Calculated properties

Within DFT-PBE, a (110) film of PbAg (with a thickness of about 13 Å) is found to have a length of lattice vector a of 3.662 Å, a b of 5.179 Å, a nearest-neighbor distance averaged over all atoms of 3.104 Å and a vertical distance between the top and bottom atoms of 10.54 Å.
Ta substituting for Ti in C54 TiSi2 (Fddd) (1 in 12) was studied in DFT-PBE, where its length of lattice vector a equals 4.811 Å, its b equals 8.269 Å, its c equals 8.568 Å, its average bond length at the dopant site (10 nearest neighbors) equals 2.708 Å and its relative change in volume per atom equals 0.290 %.
A Si(As) center in hexagonal In2SrAs2 (P6_3/mmc) (1 out of 12) was studied in DFT (r2SCAN), where its length of lattice vector a equals 4.267 Å, its c equals 18.09 Å, its average bond length at the dopant site (3 nearest neighbors) equals 2.617 Å and its relative change in volume per atom equals -0.158 %.
Within DFT (r2SCAN), Mg substituting for Al (site 3 of 3) in GaAlAs2 (P3m1) (1 in 9) is found to have a length of lattice vector a of 4.003 Å, a c of 19.89 Å, an average bond length at the dopant site (4 nearest neighbors) of 2.564 Å and a relative change in volume per atom of 0.819 %.
zeta′-SnAu5 was studied in DFT-PBEsol, where its length of lattice vector a equals 5.079 Å and its c equals 14.39 Å. As measured, it has a = 5.092, c = 14.333 Å (diffraction).
rhombohedral Ni3Pt (R-3m) was studied in DFT-PBEsol, where its length of lattice vector a equals 2.599 Å and its c equals 48.80 Å.
Within DFT (r2SCAN), Sn substituting for As (next to 6 Sc) in ThSc3As4 (Pm-3m) (25% Sn) is found to have a length of lattice vector a of 5.775 Å, an average bond length at the dopant site (6 nearest neighbors) of 2.887 Å and a relative change in volume per atom of 5.114 %.
Within DFT (r2SCAN), P substituting for As in LiAsSe2 (C2/m) (1 in 8) is found to have a length of lattice vector a of 7.887 Å, a b of 7.956 Å, a c of 5.729 Å, an average bond length at the dopant site (3 nearest neighbors) of 2.326 Å and a relative change in volume per atom of -0.404 %.